Computed values

r2SCAN+U+rVV10 gives CdI2-type MnI$_2$ a Mn spin moment of 4.63 μ_B. In the lab, it shows an ordered moment of 4.6 μB (CdI2 type, for Mn, helimagnetic phase).

r²SCAN gives Bi$_2$Ge$_3$O$_9$ (P6$_3$/m) a modulus of elasticity in shear (isotropic) of 34.9 GPa, a Young's modulus (isotropic average) of 84.9 GPa, a Poisson's ratio of a randomly oriented polycrystal of 0.216, a C11 of 110 GPa, a C12 of 16.4 GPa and a C13 of 30.3 GPa.

vdW-DF-cx gives cubic CoSe2 (Pa-3) a volume of 16.0 Å³/atom. When CoSe2 (Pa-3) is measured, the volume is 16.76 Å³/atom (diffraction).

rev-vdW-DF2, Reuss's bound, as under hydrostatic pressure predicts that hcp Cd (P6$_3$/mmc) has a bulk modulus K of 44 GPa. When it is measured, the bulk modulus is 46.7 GPa (298 K, isothermal).

optB88-vdW gives orthorhombic Cr$_7$C$_3$ a volume of 9.4 Å³/atom. In the lab, it shows a volume of 9.63 Å³/atom (diffraction).

RPBE predicts that FeOCl (Pmmn) (remark: it relaxed far from the starting structure) has a ΔH$_f$ of -0.99 eV atom⁻¹. As measured, it has a formation enthalpy of -411 kJ/mol (powder, 298.15 K, HCl solution calorimetry).

optB86b-vdW gives ThCr2Si2-type BaPd$_2$As$_2$ (I4/mmm) a ΔH$_f$ of -0.78 eV atom⁻¹.

HSE predicts that KTaO3 (Pm-3m) has a calculated direct band gap of 4.21 eV. When it is measured, the smallest direct gap is 4.15 eV (295 K, spectroscopic ellipsometry).

HSE predicts that EuCdGeS$_4$ (Ama2) has a Eu spin moment of 6.92 μ_B.

HSE06+D3 gives cubic Laves phase HfV$_2$ a Debye temperature (Θ$_D$) of 351 K. Measurements on it find a Debye temperature of 190 K (calorimetric, low-temperature specific heat).

HSE06+D3 predicts that Ta4AlC3 (P63/mmc) has a C33 of 430 GPa, a C44 of 217 GPa and a C66 of 166 GPa.

B3LYP gives paramelaconite (Cu$_4$O$_3$) (r²SCAN-relaxed geometry) a calculated direct band gap of 2.63 eV. As measured, Cu4O3 (paramelaconite, I41/amd) has a smallest direct gap of 1.37 eV (film, 300 K, UV-Vis-NIR transmission and reflectance).